First-principles data

- In2Al2As3Sb (space group Pmm2): PET-OMat-S (machine-learned potential) mean atomic volume 28.0 Å3/atom
- Ca2TiGeO6 (space group Fm-3m): r²SCAN mean atomic volume 10.9 Å3/atom
- NaH4WNS4 (space group I-4): r²SCAN+rVV10 mean atomic volume 18.3 Å3/atom
- In6NP2As3 (space group P3m1): LC-ωPBE mean atomic volume 23.9 Å3/atom
- SrBaCu2As2 (space group P-3m1): BEEF-vdW mean atomic volume 24.6 Å3/atom
- HfSn4S10 (space group C2/m): r²SCAN+rVV10 mean atomic volume 23.0 Å3/atom
- Ba2CdB2O6 (space group C2/m): HSE mean atomic volume 13.7 Å3/atom
- hexagonal FeGe: r²SCAN mean atomic volume 14.8 Å3/atom [experiment: FeGe (P213): volume 12.89 Å³/atom (diffraction)]
- Sc2TiS4 (space group Cmmm): rVV10 mean atomic volume 19.4 Å3/atom
- NaTe (space group C2/m): LC-ωPBE mean atomic volume 29.8 Å3/atom
- TiNbN2 (space group Pmma): MS-B86bl mean atomic volume 10.1 Å3/atom
- Sb2Al3As5 (space group I-4m2), at 3 GPa: SCAN mean atomic volume 24.9 Å3/atom